First-principles data

Rb3AsSe3 (P213); r²SCAN+rVV10; volume 36.0 Å³ per atom
LiHf7Si7Te7 (P2/c); DFT (r2SCAN); volume 23.4 Å³ per atom
fcc Zr, without spin polarization; DFT (r2SCAN); volume 23.3 Å³ per atom [lab value: Zr (Im-3m): volume = 23.72 Å³/atom (diffraction)]
Ba4NiO5 (Immm); DFT (r2SCAN); volume 18.4 Å³ per atom
Zn8Al8BiAs7S8 (R3m); r²SCANh; volume 21.7 Å³ per atom
La4Ti3O12 (R-3); r²SCANh; volume 12.2 Å³ per atom [lab value: volume = 12.33 Å³/atom (diffraction)]
LaRhAuSi (Cmcm); DFT (PBEsol); volume 19.7 Å³ per atom
Y2Ge3Te6 (C2/m); r²SCAN+rVV10; volume 30.2 Å³ per atom
Mo5CuZn3Al11 (C2); DFT (r2SCAN); volume 14.5 Å³ per atom
LaPtHg6 (Cmmm); DFT (r2SCAN); volume 24.9 Å³ per atom
siliceous ferrierite (SiO2) (Immm); DFT (r2SCAN); volume 18.8 Å³ per atom [lab value: SiO2 (P3221): volume = 12.55 Å³/atom (diffraction)]
Si5C5H2 (P-3m1); r²SCAN+rVV10; volume 10.2 Å³ per atom
Bi4W2TeO15 (C2/c); r²SCANh; volume 13.3 Å³ per atom
Ir4Cu (P-3m1); DFT (r2SCAN); volume 13.8 Å³ per atom
Mg2ZnO3 (C2/m); DFT (r2SCAN); volume 9.4 Å³ per atom
Cs3Al11O18 (P21/m); r²SCAN+rVV10; volume 12.3 Å³ per atom
Ba3AuI5 (Pnma); r²SCAN+rVV10; volume 39.6 Å³ per atom
Ag2Hg2PdF18 (P-3); r²SCAN+rVV10; volume 13.6 Å³ per atom
TiFeCo (Imma); DFT (r2SCAN); volume 12.9 Å³ per atom
Ta3AlC2 MAX phase; r²SCAN+rVV10; volume 13.1 Å³ per atom [lab value: volume = 13.32 Å³/atom (293 K, diffraction)]
TiAs2O5 (P21); hybrid DFT (HSE06); volume 19.6 Å³ per atom
Cr9S14 (P6/m); DFT (r2SCAN); volume 24.1 Å³ per atom
K3WO5 (Pnma); r²SCAN+U; volume 19.8 Å³ per atom
Ac2BiO2 (I4/mmm); DFT (r2SCAN); volume 26.1 Å³ per atom
AgAu3Sc4O8 (Pmma); hybrid DFT (HSE06); volume 13.8 Å³ per atom
Ce5Si4 (P6/mmm); DFT (r2SCAN); volume 24.7 Å³ per atom
Ni37Os2O40 (P-1); r²SCAN+U; volume 9.4 Å³ per atom
MnFe4Co2Al (Pmma); DFT (r2SCAN); volume 12.0 Å³ per atom
PdInTe4 (C2/c); r²SCAN+rVV10; volume 27.2 Å³ per atom
Ti22Ta2O49 (Pmm2); r²SCAN+U; volume 11.4 Å³ per atom
Ba4NiO6 (R-3c); r²SCAN+rVV10; volume 16.6 Å³ per atom
TaRu3C (Pm-3m); DFT (PBEsol); volume 12.9 Å³ per atom